DFT results

| Crystal | Space group | Theory | Cell volume per atom [Å3/atom] | expt. |
|---|---|---|---|---|
| Te | Pm3̄m | PBE | 32.8 | Te (P3121): volume = 33.94 Å³/atom (diffraction) |
| Fe6O5Cl8 | Cm | r²SCAN+U | 21.9 | - |
| TbLu₃C₂F₂ | R3m | r2SCAN | 16.9 | - |
| KZnSb | P4/nmm | PBE | 29.8 | KZnSb (P63/mmc): volume = 31.24 Å³/atom (diffraction) |
| Ni₂TaTe₂ | Pnma | r²SCAN+rVV10 | 19.8 | volume = 19.68 Å³/atom (diffraction) |
| KTiF₄ | Cmcm | r2SCAN | 15.7 | - |
| Sr2Ga2B2O5(BO3)2 | P-1 | r2SCAN | 10.8 | - |
| Mn₂FeCrO₆ | R3 | r2SCAN | 9.7 | - |
| MnCr₂O₅ | P1̄ | PBE+U | 10.4 | - |
| BeMoN₂ | P6₃mc | r2SCAN | 8.8 | - |
| WIr2 | Pnma | r2SCAN | 14.6 | - |
| BaCoSiO₄ | P1 | r²SCAN+U | 15.1 | - |
| Sc₃B₅C | Amm2 | r2SCAN | 9.7 | - |
| SrSnN2 | I-42d | HSE06 | 17.0 | - |
| YbPdCu₄ | F4̄3m | r2SCAN | 14.2 | - |
| Si₄B₂O₁₁ | I4̄m2 | PBE | 25.0 | - |